Q: What does DFT (r2SCAN) give for intermetallic Sc$_3$CoRuGa$_4$ in P-6, hexagonal?
A: The volume is 16.4 Å³/atom.

Task: estimate the r2SCAN+rVV10 result for praseodymium lutetium selenide (PrLuSe$_3$) in Cmcm, orthorhombic.
Answer: volume 26.1 Å³/atom
Measurements on it find a volume of 25.67 Å³/atom (193 K, diffraction).

Q: What does DFT (PBE) give for intermetallic Ca$_4$GdMg$_4$ in I4/mmm, tetragonal?
A: The volume is 31.7 Å³/atom.

Task: estimate the DFT (r2SCAN) result for BC$_2$MgY in C2/m, monoclinic (no spin).
Answer: volume 13.8 Å³/atom

Q: What does r2SCAN+U give for lutetium chromium fluoride (Lu$_3$Cr$_2$F$_{15}$) in R-3m, rhombohedral?
A: The volume is 17.0 Å³/atom.

Q: What does HSEsol give for Ba$_2$Se$_4$Si in P2$_1$/m, monoclinic?
A: The volume is 29.5 Å³/atom.

Q: What does DFT (r2SCAN) give for Sr2BN2I in P21/m?
A: The volume is 24.1 Å³/atom.
Experimentally, Sr2BN2I (P21/m) has a volume of 23.97 Å³/atom (diffraction).

Task: estimate the hybrid DFT (HSE06) result for AgBiI$_4$ (silver tetraiodobismuthate) in P2/m, monoclinic.
Answer: volume 42.8 Å³/atom

Task: estimate the DFT (r2SCAN) result for BrCr$_2$CuSe$_3$ in R-3m, rhombohedral.
Answer: volume 21.0 Å³/atom

Q: What does r2SCAN+rVV10 give for FLuO$_2$Pb in Pnma, orthorhombic?
A: The volume is 17.7 Å³/atom.

Task: estimate the DFT (r2SCAN) result for iron thorium nitride (FeThN$_2$) in P4/mmm, tetragonal.
Answer: volume 12.9 Å³/atom

Task: estimate the DFT (r2SCAN) result for alpha-ThSi2-type strontium disilicide.
Answer: volume 22.7 Å³/atom
Experiment gives it a volume of 22.63 Å³/atom (diffraction).

Task: estimate the r2SCAN+rVV10 result for LiSrVO$_4$ (lithium strontium vanadate) in P2$_1$, monoclinic.
Answer: volume 13.3 Å³/atom

Q: What does DFT (r2SCAN) give for Li$_2$Mn$_2$OS$_2$ in Cmce, orthorhombic?
A: The volume is 15.0 Å³/atom.

Q: What does r2SCAN+U+rVV10 give for cesium titanium chloride (CsTi$_2$Cl$_7$) in I4$_1$/amd, tetragonal?
A: The volume is 25.8 Å³/atom.
As measured, CsTi2Cl7 (P2/c) has a volume of 26.16 Å³/atom (diffraction).

Q: What does r2SCAN+rVV10 give for Pb3(PF6)F5 in C2/m?
A: The volume is 13.8 Å³/atom.

Q: What does HSEsol give for potassium cadmium indium antimonide (KCdInSb$_2$) in I-4m2, tetragonal?
A: The volume is 32.0 Å³/atom.

Q: What does DFT (r2SCAN) give for Rb2KIrO6 in C2/m?
A: The volume is 17.3 Å³/atom.

Q: What does r2SCAN+D4 give for Cl$_3$H$_4$Si$_2$ in P1, triclinic?
A: The volume is 19.2 Å³/atom.

Q: What does r2SCAN+rVV10 give for calcium bismuth mercury oxide (CaBi$_2$HgO$_4$) in P4/mmm, tetragonal?
A: The volume is 18.1 Å³/atom.

Task: estimate the r2SCAN+rVV10 result for Ba$_3$FeH$_2$MnO$_7$ in P1, triclinic.
Answer: volume 13.0 Å³/atom

Task: estimate the DFT (r2SCAN) result for Co2Si3 in P-3m1.
Answer: volume 11.6 Å³/atom

Q: What does r2SCAN+U give for lanthanum manganese rhodium oxide (LaMn$_3$Rh$_4$O$_{12}$) in Im-3, cubic?
A: The volume is 10.7 Å³/atom.

Q: What does DFT (r2SCAN) give for diaspore (aluminum oxide hydroxide) in Pnma, orthorhombic?
A: The volume is 7.3 Å³/atom.
When it is measured, the volume is 7.38 Å³/atom (diffraction).

Q: What does r2SCAN+U+rVV10 give for potassium iron bromide (K$_2$FeBr$_4$) in P-1, triclinic?
A: The volume is 32.5 Å³/atom.

Task: estimate the DFT (r2SCAN) result for lanthanum cobalt oxide (La$_2$Co$_2$O$_5$) in Ima2, orthorhombic.
Answer: volume 13.5 Å³/atom

Q: What does DFT (r2SCAN) give for gadolinium zirconium nitride (GdZrN$_2$) in R-3m, rhombohedral?
A: The volume is 13.4 Å³/atom.

Q: What does r2SCAN+rVV10 give for rubidium copper zirconium sulfide (RbCuZrS$_3$) in Cmmm, orthorhombic?
A: The volume is 22.5 Å³/atom.

Task: estimate the DFT (r2SCAN) result for calcium manganese sulfide (CaMnS$_2$) in P4/nmm, tetragonal.
Answer: volume 22.9 Å³/atom

Q: What does DFT (r2SCAN) give for titanium cadmium oxide (Ti$_2$Cd$_4$O) in P-3m1, trigonal?
A: The volume is 17.4 Å³/atom.

Q: What does DFT (r2SCAN) give for Mg4Ir4SiC in C2 (no spin)?
A: The volume is 16.1 Å³/atom.

Task: estimate the DFT (r2SCAN) result for copper actinium technetium oxide (Cu$_3$AcTc$_4$O$_{12}$) in Im-3, cubic.
Answer: volume 10.9 Å³/atom